First-principles data

| crystal | symmetry | case | experimental value | functional | remark | result |
|---|---|---|---|---|---|---|
| AlInP2 | Cm | - | - | GGA-PBE | - | mean separation ⟨d⟩ between indium and its 4 closest neighbors 2.572 Å; mean separation ⟨d⟩ between aluminum and its 4 closest neighbors 2.390 Å |
| Pd | Fm-3m | - | volume = 14.71 Å³/atom (diffraction) | PW91 | - | average volume per atom 15.4 Å^3/atom |
| trigonal LaYO3 | P3m1 | (11-20)-oriented surface, 7.6 Å thick | - | GGA-PBEsol | - | E_surf 1.15 J m-2 |
| rhombohedral Fe5Ni | R-3m | (11-20)-oriented surface, 3.9 Å thick | - | GGA-PBE | - | nearest-neighbor distance averaged over all atoms 2.343 Å; extent of the slab's atomic coordinates along the surface normal 2.130 Å; minimum nearest-neighbour distance 2.334 Å |
| VNbCN | P3m1 | (11-20) surface, 7.2 Å film | - | GGA-PBEsol | - | E_surf 2.91 J m-2 |
| orthorhombic GeSi3O8 | Cmmm | substitutional Ga on the Si site (Ga_Si) (site 2 of 2), 1/6 substitution | - | rSCAN | doubtful: it includes the strain energy of another functional's geometry | substitution energy E_sub 4.46 eV |
| Bi2O2Te | I4/mmm | (101) surface, 11.3 Å film | - | SevenNet-l3i5 (machine-learned potential) | - | E_surf 0.31 J m-2 |
| orthorhombic Ga2AlAsSb2 | Imm2 | (010)-oriented surface, 8.6 Å thick | - | r²SCAN | - | E_surf 0.60 J m-2 |